DFT results

Q: What does DFT (PBEsol) give for HgRuCsAs [P4/nmm]?
A: The E_f is -0.3 eV per atom.

Task: estimate the r2SCAN meta-GGA result for MnTi₂B₂ [P4/mbm].
Answer: electrical resistivity at 300 K 17 micro-ohm cm

Task: estimate the r2SCAN meta-GGA result for ZnZr₇P₈ [Fm3̄m].
Answer: net spin moment 0.0 μB/atom

Q: What does r2SCAN, from the Fermi surface give for Pt₃Y₇ [P6₃mc]?
A: The mean plasma energy ħω_p is 1.26 eV.

Task: estimate the r2SCAN+rVV10 result for AlY₃ [Pm3̄m].
Answer: highest magnetic moment on any atom 0.31 μ_B, μ0M 0.15 T, absolute spin polarisation at the Fermi level 33 % and ferromagnetic stabilization energy relative to the lowest competing magnetic order 12 meV per magnetic atom

Task: estimate the r2SCAN meta-GGA result for HfMgLa₂O₆ [P2₁/c].
Answer: E_f -3.6 eV per atom

Task: estimate the r2SCAN+rVV10 result for SrKPS₄ [Pnma].
Answer: E_f -1.4 eV per atom

Q: What does r2SCAN meta-GGA give for CoMgGe [Pnma]?
A: The rms group velocity of electrons at the Fermi energy is 3.30 10⁵ m/s.

Task: estimate the r2SCAN meta-GGA result for Au₂Ta [P6/mmm].
Answer: E_f 0.0 eV per atom

Q: What does r2SCAN, at 300 K with vibrations give for Ga₅Ni [I4/mcm]?
A: The vibrationally corrected r²SCAN volume at 300 K is 16.04 Å³ per atom.

Q: What does HSE06 hybrid DFT give for ordered BaHg₀.₅Cd₀.₅Te₂ [P2₁/m]?
A: The calculated bandgap is 1.8 eV.

Q: What does r2SCAN, quasi-harmonic to first order give for BeNiCoSi [F4̄3m]?
A: The mean linear thermal expansion coefficient at 300 K from r2SCAN is 9.4 ppm/K, the mean linear CTE (300–1000 K, r2SCAN) is 10.8 ppm/K, the average Grüneisen parameter at 300 K (r2SCAN) is 1.68 and the isochoric temperature derivative of pressure at 300 K from r2SCAN is 5.96 MPa/K.

Q: What does r2SCAN meta-GGA give for Ni₂BaRaO₆ [P6̄m2]?
A: The mean atomic volume is 14 Å³ per atom.

Q: What does HSE06 hybrid DFT give for KBaN [F-43m]?
A: The calculated smallest direct band-gap energy Eg,dir is 1.69 eV.

Q: What does r2SCAN meta-GGA give for rubidium auride [P4₂/nmc]?
A: The mean atomic volume is 37 Å³ per atom.
In the lab, RbAu (Pm-3m) shows a volume of 34.64 Å³/atom (diffraction).

Q: What does r2SCAN meta-GGA give for Rh₇Ti₉ [Cm]?
A: The E_f is -0.7 eV per atom.

Task: estimate the PBEsol, for the best-conducting or the mean polarisation result for Cu₃Ba₂KP₃ [P6̄m2] (wavelength: 633, thickness: 10).
Answer: energy of the first plasmon for the polarisation of highest conductivity or averaged over polarisations 11.50 eV

Q: What does r2SCAN meta-GGA give for RbNbMoO6 [Cc]?
A: The static dielectric constant ε0 is 38.

Task: estimate the HSE06 hybrid DFT result for cubic double perovskite BiNaRb₂F₆.
Answer: calculated bandgap 6.4 eV

Q: What does the Bethe-Salpeter equation (on r2SCAN's bands) give for KBH4 [F-43m]?
A: The lowest singlet exciton binding energy from the Bethe–Salpeter equation is 1.679 eV, the energy of the first bright exciton relative to the lowest singlet exciton is 0.000 meV, the total oscillator strength density of the lowest-lying bright exciton is 13.44 per nm³ and the oscillator strength of the first bright exciton along its strongest polarization direction is 13.4 per nm³.

Task: estimate the r2SCAN meta-GGA result for AlNaSiO₄ [I4̄].
Answer: mean atomic volume 13 Å³ per atom
In experiments on AlNaSiO4 (P32), the volume is 13.44 Å³/atom (300 K, diffraction).

Task: estimate the r2SCAN meta-GGA result for Zn₃BaS₄ [I4̄m2].
Answer: net spin moment 0.0 μB/atom

Q: What does r2SCAN meta-GGA give for GaLiCs₂F₆ [R3m]?
A: The calculated density is 4.75 g/cm^3, the energy relative to competing phases is 52 meV per atom and the cohesive energy is 4.14 eV per atom.

Q: What does HSE06 hybrid DFT give for VThN₃ [R3c]?
A: The calculated bandgap is 2.0 eV.

Q: What does r2SCAN+rVV10 give for BaH2 [Pnma]?
A: The E_f is -0.7 eV per atom.
Measurements on BaH2 (Pnma) find a formation enthalpy of -178.7 kJ/mol (298 K, standard enthalpy quoted from the National Bureau of Standards tables).

Q: What does HSE06 hybrid DFT give for Be₂CuBS₄ [Pna2₁]?
A: The calculated smallest direct band-gap energy Eg,dir is 3.28 eV, the calculated density is 3.19 g/cm^3 and the energy relative to competing phases is 36 meV per atom.

Task: estimate the r2SCAN meta-GGA result for AlB2-type Ga₂Ba.
Answer: mean atomic volume 29 Å³ per atom

Task: estimate the r2SCAN+rVV10 result for AlLiCs₂H₆ [Fm3̄m].
Answer: calculated density 3.44 g/cm^3 and cohesive energy 2.43 eV per atom

Task: estimate the linear response in PBEsol result for Ti6AuBi [Pm-3].
Answer: electron-phonon coupling constant 0.39

Q: What does r2SCAN meta-GGA give for Ga₃Pt₂ [P3̄m1]?
A: The lowest plasma frequency ωp along any direction is 3.93 eV, the plasma frequency maximized over polarization directions is 5.85 eV, the rms group velocity of electrons at the Fermi energy is 8.42 10⁵ m/s, the ρλ product is 16.2 10⁻¹⁶ Ω m², the resistivity–mean free path product along the most favorable axis is 13.5 10⁻¹⁶ Ω m² and the product of bulk resistivity and mean free path along the least favourable axis is 27.1 10⁻¹⁶ Ω m².

Q: What does rev-vdW-DF2 give for Sr2PtBr2 [R-3m]?
A: The mean atomic volume is 33 Å³ per atom.

Q: What does r2SCAN meta-GGA give for ThSbTe [I4/mmm]?
A: The E_f is -1.2 eV per atom.